Computed values

With MACE-MPA-0 (machine-learned potential), we obtain for TiW6Al (space group P4/mmm) a mean atomic volume of 15.8 Å3/atom.
With r2SCAN, we obtain for Zr4HfSiN2 (space group P-6m2, #187) a mean atomic volume of 16.7 Å3/atom.
In the lab, unstrained Mo (Im-3m) shows a volume of 15.57 Å³/atom (diffraction). With spline MEAM (force field), we obtain for bcc molybdenum ([001] axis strained uniaxially by +2.4%) a mean atomic volume of 16.1 Å3/atom.
With PET-MAD-S 1.6 (machine-learned potential), we obtain for V2GaC (space group P63/mmc, #194) a mean atomic volume of 11.8 Å3/atom.
Experimentally, UFe3B2 (P6/mmm) has a volume of 11.04 Å³/atom (diffraction). Calculations on UFe3B2 (space group P6/mmm, #191) with SCAN+rVV10 yield a mean atomic volume of 10.2 Å3/atom.
Calculations on CdB2Te4 (space group I422, #97) with PBEsol yield a mean atomic volume of 24.5 Å3/atom.
With PET-MAD-S 1.6 (machine-learned potential), we obtain for Rh2Pt4In7Sn (space group Pm, #6) ([100] axis strained uniaxially by +0.8%) a mean atomic volume of 20.9 Å3/atom.
With PBEsol, we obtain for Zn2CdS3 (space group Cmc21) a mean atomic volume of 21.0 Å3/atom.
Calculations on Ba3ZnAs2O (space group P4/mmm, #123) (at p = 2 GPa) with HSE06 yield a mean atomic volume of 31.6 Å3/atom.
With rev-vdW-DF2, we obtain for TaW2S4Se2 (space group P3m1, #156) a mean atomic volume of 19.8 Å3/atom.
In the lab, unstrained MoCo3 (P63/mmc) shows a volume of 11.69 Å³/atom (diffraction). Calculations on D019 MoCo3 (space group P63/mmc, #194) ([1-100] axis strained uniaxially by -1%) with SevenNet-0 (machine-learned potential) yield a mean atomic volume of 11.5 Å3/atom.
With PET-OMat-S (machine-learned potential), we obtain for CrGe2 (space group P6222, #180) a mean atomic volume of 14.1 Å3/atom.